DFT results

When Pb₄Sn₂Ta₂O₁₃ (Imm2) is calculated with DFT (PBE), the theoretical direct gap E_g,dir is 1.900 eV. We ran LDA (VWN) on an isolated sheet of MoSTe and found that its theoretical direct gap E_g,dir is 1.397 eV. We ran HSEsol on an isolated sheet of In₂Sb₂S₃Te₃ and found that its theoretical direct gap E_g,dir is 0.663 eV. When NaLaHf₂O₆ (I-42m) is calculated with DFT (PBE), the theoretical direct gap E_g,dir is 4.276 eV. When In₈P₇As (Cm) is calculated with HSE06@PBE, the theoretical direct gap E_g,dir is 1.227 eV. When alpha-quartz SiO₂ (P3₁21) (+1.2% biaxial strain in the (0001) plane) is calculated with r2SCAN meta-GGA, the theoretical direct gap E_g,dir is 6.773 eV. Measurements on unstrained SiO2 (P42/mnm) find an optical gap of 8.75 eV (single crystal, 290 K, optical absorption threshold). We ran PBE0@PBE on Si₂N₂O (Cmc2₁) (+2.4% uniaxial strain along [010], other dimensions held) and found that its theoretical direct gap E_g,dir is 7.012 eV. When YTaN2F2 (P-4m2) is calculated with rev-vdW-DF2, the theoretical direct gap E_g,dir is 2.049 eV. We ran DFT (PBEsol) on Cd₄SSe₃ (Cm) and found that its theoretical direct gap E_g,dir is 0.607 eV. When Ga₃PAsSb (Cm) is calculated with HSE06 hybrid DFT, the theoretical direct gap E_g,dir is 1.289 eV. We ran revTPSS on Sr₃HfTi₂O₉ (P4/mmm) and found that its theoretical direct gap E_g,dir is 2.209 eV. When an isolated sheet of SnGeO₄ (+1.6% uniaxial strain along a shortest lattice vector, other dimensions held) is calculated with DFT (PBEsol), the theoretical direct gap E_g,dir is 3.029 eV. We ran HSEsol on RbYOSe (Pmm2) and found that its theoretical direct gap E_g,dir is 1.589 eV. When anatase TiO₂ is calculated with GW (G0W0@PBEsol), the theoretical direct gap E_g,dir is 3.960 eV. Measurements on it find a smallest direct gap of 3.5 eV (anatase). We ran DFT (PBE) on CaPbTi₂O₆ (P4/mmm) and found that its theoretical direct gap E_g,dir is 2.027 eV. When In₂CS (P3m1) (+2% biaxial strain in the (0001) plane) is calculated with HSE06 hybrid DFT, the theoretical direct gap E_g,dir is 0.442 eV. When LiF (Fm-3m) is calculated with PBE+D3(BJ), the theoretical direct gap E_g,dir is 9.134 eV. When it is measured, the band gap is 14.2 eV (bulk). We ran DFT (PBEsol) on rutile GeO₂ and found that its theoretical direct gap E_g,dir is 1.155 eV. In experiments on it, the band gap is 4.68 eV (rutile, 10 K, optical absorption). When wurtzite CdTe (P6₃mc) is calculated with MS2, the theoretical direct gap E_g,dir is 1.047 eV. When CdTe (P63mc) is measured, the band gap is 1.47 eV (film, UV-Vis absorption). When In₂GaP₂As (P3m1) is calculated with PBE0, the theoretical direct gap E_g,dir is 1.568 eV. When LaAgTa₂O₇ (I-4m2) (-2% uniaxial strain along [110]) is calculated with DFT (PBE), the theoretical direct gap E_g,dir is 1.566 eV. When an isolated sheet of PbSe (+1.2% biaxial strain in its plane) is calculated with HSE06@PBE, the theoretical direct gap E_g,dir is 1.669 eV. We ran HSE06 hybrid DFT on ScGe2SbSe5 (P3m1) and found that its theoretical direct gap E_g,dir is 0.987 eV. We ran GW (G0W0@PBE) on CuAu-ordered GaAlAs₂ (P-4m2) (-1% uniaxial strain along [001]) and found that its theoretical direct gap E_g,dir is 1.861 eV.